Simulation summary

1. Cs2AgTlCl2F4 in I4/mmm: r2SCANh calculated energy band gap 2.06 eV
2. zinc blende beryllium selenide in F4̄3m, #216, [001], [110] shear strain component = +4.5%: GFN1-xTB (tight binding) strain energy Es 9.420 meV/atom, shear component of the stress tensor 3.951 GPa
3. monoclinic Cs1 Nb1 Rb2 Se3 Te1 in Cm, #8: DFT (LDA) calculated energy band gap 1.77 eV
4. trigonal Cs1 F6 Ga1 Zn1 in P312, #149: DFT (r2SCAN) ρ 4.017 g/cm3, mean nearest-neighbour distance 2.037 Å, cell length a 5.287 Å, c 6.523 Å, average distance from the Ga site to its 6 nearest neighbors 1.903 Å
5. rhombohedral Cs2 F6 Rb1 Rh1 in R3̄, #148: DFT (PBEsol) heat of formation -2.38 eV per atom
6. rhombohedral Lu1 O6 Sc3 in R3, #146: DFT (r2SCAN) εs 17.9
7. triclinic Ag1 Cu1 Ge1 S3 Se1 Sr1 in P1, #1, 8 GPa: DFT (PBEsol) average volume per atom 18.7 Å^3/atom
8. triclinic Br2 Cl2 Cs1 Fr1 in P1̄, #2: DFT (PBEsol) ρ 3.962 g/cm3, mean nearest-neighbour distance 2.886 Å, cell length a 6.782 Å, unit-cell parameter b 6.782 Å, c 11.21 Å, mean separation ⟨d⟩ between francium and its 5 closest neighbors 3.479 Å
9. tetragonal As1 Cl5 Fr2 in I4mm, #107, +1.5% isotropic strain within the (001) plane: hybrid DFT (HSE06) calculated energy band gap 4.26 eV
10. tetragonal Ba5 Ga1 in P4/mmm, #123: r2SCAN+SOC DOS within ~0.4 eV of EF 1.333 states/eV per atom
11. tetragonal Al1 Co3 V2 in P4/mmm, #123: hybrid DFT (HSE06) transverse acoustic velocity vT in polycrystalline form 3.602 km/s, Debye temperature ΘD from the average sound velocity 519.7 K
12. TiPt2Se4Te2 in P-3m1: r2SCAN+D3(BJ) DOS within ~0.2 eV of EF 0.296 states/eV per atom, spin polarization ratio near the Fermi energy 63.61 %, maximum local spin moment 0.273 Bohr magnetons
13. tetragonal Cu1 Hf2 Zr1 in P4/mmm, #123: SevenNet-0 (machine-learned potential) bulk modulus B0 123 GPa
14. rhombohedral Cd5 Mg2 Te7 in R3m, #160: vdW-DF-cx direction-averaged hole mass mh (harmonic mean) 0.245 m₀
15. tetragonal magnesium telluride in P4₂/mnm, #136: SCAN+rVV10 calculated minimum direct band gap 2.988 eV; vs experiment: MgTe (F-43m): band gap = 3.67 eV (2 K)
16. trigonal Ba1 Ca2 P2 in P3̄m1, #164, uniaxially strained by +3% along [112̄0], zero transverse strain: hybrid DFT (HSE06) calculated minimum direct band gap 2.312 eV, strain energy Es 6.009 meV/atom, σ (uniaxial, tension positive) 2.129 GPa